First-principles data

Q: What does PBEsol+D3 give for LiBC5 (Amm2)?
A: The theoretical energy gap is 0.00 eV.

Task: estimate the SevenNet-0+D3(BJ) (machine-learned potential) result for ReSTe (F-43m).
Answer: volume 21.2 Å3/atom
When ReSTe (F-43m) is measured, the volume is 21.19 Å³/atom (diffraction).

Q: What does LDA give for a neutral H interstitial in β-Si3N4 (P63/m) (42-atom cell, Si-rich) (remark: doubtful: it includes the strain energy of another functional's geometry)?
A: The E_f is 3.35 eV.

Task: estimate the PBE+D3(BJ) result for Al2 B9 Ge1 Sb12 (P3m1, trigonal) (middle pair) (remark: doubtful: it includes the strain energy of another functional's geometry).
Answer: defect pairing energy (negative when pairing is favourable) -1.121 eV

Q: What does PBEsol give for substitutional Y on the Cd site (Y_Cd) in zincblende cadmium oxide (6.25% Y)?
A: The a-axis lattice constant is 5.078 angstrom, the mean distance between the dopant and its 4 nearest neighbours is 2.142 angstrom and the lattice volume change on a per-atom basis is 0.691 %.

Task: estimate the PBE result for a (100) slab of Na3VO4 (sodium orthovanadate) (I-42m, tetragonal) (5.0 Å film) (remark: doubtful: it includes the strain energy of another functional's geometry).
Answer: surface energy σ 0.71 J/m^2

Q: What does PBEsol give for Li2 Nb1 O6 Ta1 (R3, rhombohedral)?
A: The volume is 10.5 Å3/atom.

Q: What does HSE06@PBE give for a freestanding sheet of Bi1 Sb1 Se1 Te2 (R3m, rhombohedral) (2 layers)?
A: The theoretical energy gap is 0.76 eV.

Task: estimate the HSE06 result for a sheet of InGaS2 (P3m1) (1 layer) (remark: doubtful).
Answer: ionisation energy 7.09 eV

Task: estimate the LDA result for a neutral Ga monovacancy (V_Ga) in Ga1 In3 Se4 (P3m1, trigonal) (32-atom cell) (remark: doubtful: the moment doesn't fit the electron count, so bands are partly filled on this k-mesh).
Answer: theoretical HOMO-LUMO energy gap ΔEHL 0.000 eV

Task: estimate the HSE06@PBE result for a matlockite-type PbFBr(100) slab (4.1 Å film).
Answer: electron affinity 3.12 eV

Q: What does LDA give for W3MoTe3Se5 (Pm)?
A: The D(E) averaged from about 0.4 eV below to about 0.4 eV above EF is 0.288 states/eV per atom.

Q: What does MS2 give for As1 Ga2 In2 P1 Sb2 (Pm, monoclinic) (remark: doubtful: it includes the strain energy of another functional's geometry)?
A: The energy of mixing ΔE_mix (reference states: GaInAsSb and GaInPSb, both in space group P3m1) is 0.446 meV/atom.

Task: estimate the PBE result for Al8 Ta1 Ti1 (P2/m, monoclinic).
Answer: D(E) averaged from about 0.4 eV below to about 0.4 eV above EF 0.536 states/eV per atom

Q: What does PBEsol give for I substituting for Se in a sheet of HfSSe (1 in 12) (remark: doubtful)?
A: The workfunction is 5.05 eV.

Task: estimate the r2SCAN result for a freestanding sheet of rhombohedral boron nitride (3 layers).
Answer: theoretical energy gap 4.80 eV
As measured, BN (R3m) has an optical gap of 6.15 eV (film, 1 layer, 4 K, deep-UV reflectance contrast).